We ran r2SCAN+U on HfNi2O5 (space group No. 14) and found that its ΔEf is -1.9 eV/atom.

We ran r2SCAN+rVV10 on CoC (space group No. 63) and found that its ΔEf is 0.7 eV/atom.

When Cu5TeS4 (space group P-3m1) is calculated with HSE06+D3, the ΔEf is -0.1 eV/atom.

We ran r2SCAN+rVV10 on RbCuS (space group Cmcm) and found that its ΔEf is -0.9 eV/atom.

When Mn2Y2Te5 (space group No. 12) is calculated with r2SCAN+rVV10, the ΔEf is -1.1 eV/atom.

When CoNi8 (space group Cmcm) is calculated with r2SCAN, the ΔEf is 0.0 eV/atom.

When TiGeRuO6 (space group Pc) is calculated with r2SCAN, the ΔEf is -2.1 eV/atom.

We ran PBEsol on Al2Be3Rh4Co2 (space group No. 139) and found that its ΔEf is -0.7 eV/atom.

When Cu2NiGeP4 (space group No. 1) is calculated with r2SCAN+rVV10, the ΔEf is -0.2 eV/atom.

We ran r2SCAN+rVV10 on Bi2TeSe6 (space group No. 5) and found that its ΔEf is -0.2 eV/atom.

We ran r2SCAN+rVV10 on CoAg2Ge2Te5 (space group No. 7) and found that its ΔEf is -0.1 eV/atom.

We ran r2SCAN+rVV10 on MoPtO5 (space group No. 2) and found that its ΔEf is -1.4 eV/atom.

We ran r2SCAN+rVV10 on Cr2SnBi4 (space group P-1) and found that its ΔEf is 0.1 eV/atom.

We ran r2SCAN on LiB2C5N (space group No. 38) and found that its ΔEf is -0.4 eV/atom.

We ran r2SCAN on corundum-type Ti2O3 (space group R-3c) and found that its ΔEf is -3.2 eV/atom. In the lab, it shows a formation enthalpy of -1521 kJ/mol, or -3.153 eV/atom (298 K, Kubaschewski thermochemical tables).

We ran r2SCAN on Sn3Fe6Nb2Hf (space group No. 71) and found that its ΔEf is -0.1 eV/atom.